Simulation summary

crystal; symmetry; case; functional; remark; result; expt.
SrAsNO2; No. 123; -; LDA; -; D(E) averaged from about 0.4 eV below to about 0.4 eV above EF 0.266 states/eV per atom; -
hexagonal BN; -; uniaxial ε_[11-20] = +2%, ε⊥ = 0; rev-vdW-DF2; -; "energy difference ΔE with respect to the unstrained lattice 9.400 meV/atom; σ (uniaxial, tension positive) 16.61 GPa"; -
BaSnS2; P21/c; +2% uniaxial strain along [010]; r2SCAN+rVV10; -; "directionally averaged hole effective mass (harmonic mean) 0.479 m_e; energy difference ΔE with respect to the unstrained lattice 1.634 meV/atom; σ (uniaxial, tension positive) 0.888 GPa"; -
1T-SnSe2; No. 164; -; PET-OMat-S+D3(BJ) (machine-learned potential); without LO-TO splitting; ω_max(Γ) 246 1/cm; -
Y4P2S3; No. 187; -; LDA; -; formation energy -1.7 eV/atom; -
3R graphite (C); -; -; GFN1-xTB (tight binding); -; B0 181 GPa; C (diamond, Fd-3m): bulk modulus 442 GPa (ultrasonic measurement)
palladium nickel germanide (PdNi3Ge4); No. 11; -; r²SCAN; -; D(E) averaged from about 0.4 eV below to about 0.4 eV above EF 0.315 states/eV per atom; -
silver rhenium molybdenum oxide (Ag2ReMoO6); No. 148; -; PBE+U; -; theoretical bandgap 0.0 eV; -
AuBiSeTe; No. 160; -; GGA-PBEsol; -; "mass density 8.119 g/cm^3; avg. NN distance rNN 2.769 Å; lattice constant a 4.756 Å; unit-cell parameter c 19.18 Å; ⟨dNN⟩ (Au site, 4-fold coordination) 2.779 Å"; -
CsSnClIBr; No. 123; uniaxial strain ε = +2.4% along [100]; r²SCAN; -; "directionally averaged hole effective mass (harmonic mean) 0.056 m_e; σ (uniaxial, tension positive) 0.956 GPa"; -
Sr2H2ClBr; No. 99; -; GGA-PBEsol; -; "lattice constant a 4.112 Å; unit-cell parameter c 7.076 Å; mass density 4.061 g/cm^3; avg. NN distance rNN 2.678 Å; minimum first-shell coordination distance d_min of H 2.459 Å; maximum first-shell bond length around hydrogen 2.484 Å"; -
HfZr2CN2; No. 156; -2% (11-20) biaxial strain; PET-OMAD-S (machine-learned potential); -; "energy difference ΔE with respect to the unstrained lattice 14.73 meV/atom; average in-plane stress (σxx + σyy)/2 (tensile > 0) -10.24 GPa"; -
Ag2CoAl; P3m1; at 2.5 GPa; GGA-PBEsol; -; "D(E) averaged from about 0.2 eV below to about 0.2 eV above EF 0.653 states/eV per atom; spin polarization near EF -29.95 %; largest local spin magnetic moment μ_spin 0.998 Bohr magnetons"; -
SC16 GaAs; Pa-3; at 6 GPa; PET-OMAD-S (machine-learned potential); -; average volume per atom 19 Å³ per atom; GaAs (F-43m) at ambient pressure: volume 22.59 Å³/atom (diffraction)
indium gallium nitride (InGa3N4); No. 115; -; GGA-PBEsol; -; B0 172 GPa; -
cobalt hafnium zirconium silicide (Co4HfZrSi4); No. 65; -; GGA-PBE; -; D(E) averaged from about 0.2 eV below to about 0.2 eV above EF 0.538 states/eV per atom; -
iridium nickel silicide (IrNiSi2); No. 31; -; GGA-PBEsol; -; average volume per atom 13 Å³ per atom; -
SnGeSe2; No. 166; uniaxial strain ε = +2.4% along [11-20]; r²SCAN; -; "energy difference ΔE with respect to the unstrained lattice 3.294 meV/atom; σ (uniaxial, tension positive) 1.784 GPa"; -
sodium bismuth zirconium oxide (NaBiZr2O6); No. 99; -; GGA-PBE; -; electron effective mass m* 1.02 m_e; -
WReS4; Cm; -1.5% biaxial strain in the (100) plane; r2SCAN+D3(BJ); -; "lattice constant a 12.57 Å; b 3.115 Å; unit-cell parameter c 5.418 Å; mass density 7.883 g/cm^3; avg. NN distance rNN 2.382 Å; minimum first-shell coordination distance d_min of W 2.394 Å"; -
HfTe2; P-3m1; -1.5% uniaxial strain along [1-100]; PBE+D3(BJ); -; lowest optical phonon frequency at Γ (imaginary shown as negative) 103.9 1/cm; -
barium strontium oxide (Ba2SrO3); No. 164; -; GGA-PBE; doubtful; directionally averaged hole effective mass (harmonic mean) 1.083 m_e; -
PbGe4Se3Te2; No. 160; -; r2SCANh; doubtful; theoretical Eg^dir 0.734 eV; -
hcp Ru; P63/mmc; at 7.5 GPa; EAM (force field); -; average volume per atom 13 Å³ per atom; Ru (P63/mmc) at ambient pressure: volume 13.57 Å³/atom (diffraction)